Formula, Symmetry, Functional, Computed band gap [eV], experimental value
rhombohedral Ba3Bi2O8, "R-3m, #166", HSE06, 2.93, -
tetragonal CoNi12Rh3, "P4/mmm, #123", HSE06, 0.00, -
monoclinic InMg3Rh, "C2/m, #12", r2SCAN, 0.00, -
monoclinic Ca2F8Rh, "C2/m, #12", HSE06, 2.23, -
orthorhombic CaO6Sr2W, "Pmmn, #59", HSE06, 4.32, "CaO6Sr2W (double perovskite, P21/c): band gap = 3.51 eV (powder, optical gap quoted from earlier work)"
tetragonal Nb4Zn5, "I4/mmm, #139", r2SCAN, 0.00, -
CsGdMgTe3, Cmcm, HSE06, 2.39, -
monoclinic F5Na4O2, "C2/m, #12", HSE06, 2.08, -
monoclinic Al6Ga2Hf, "C2/m, #12", r2SCAN, 0.00, -
tetragonal CoLa2RaS5, "I4/mcm, #140", HSE06, 2.49, -
monoclinic Bi2Co3S2, "C2/m, #12", HSE06, 0.00, -
monoclinic BaMgSnTe3, "P2_1/m, #11", HSE06, 2.05, -